DFT results

[DFT-HSE06] ordered W0.5Mo0.5Se0.25Te1.75 (No. 156): calculated energy gap = 0.87 eV
[M11-L] Mg2Sc2Cu (I4/mmm): calculated energy gap = 0.00 eV
[DFT-HSE06] Cs2RbIrO6 (No. 225): calculated energy gap = 1.50 eV
[DD-r2SCANH] LuAgS2 (I41md), at 3 GPa: calculated energy gap = 2.22 eV
[LMBJ] ordered Cd0.2Zn0.8S0.4Te0.6 (No. 8): calculated energy gap = 2.13 eV
[DFT-HSE06] ScPd8 (No. 139): calculated energy gap = 0.00 eV
[DFT-PBEsol] Cr3Rh4 (No. 139), +3% biaxial strain in the (001) plane, other dimensions held: calculated energy gap = 0.00 eV
[PBEsol+D3(BJ)] Cd4SeTe3 (P3m1): calculated energy gap = 0.26 eV
[MS1] SbSe2 (No. 12), -2% biaxial strain in the (001) plane: calculated energy gap = 0.91 eV
[DFT-HSE06] Zn4O3S (No. 121), -1.6% uniaxial strain along [110]: calculated energy gap = 2.25 eV
[r2SCAN+rVV10] C12H12N2S2 (No. 2), at 3 GPa: calculated energy gap = 2.30 eV
[PBE0] Ba2InO3F (No. 129): calculated energy gap = 4.31 eV [experiment: band gap = 4.28 eV (powder, diffuse reflectance)]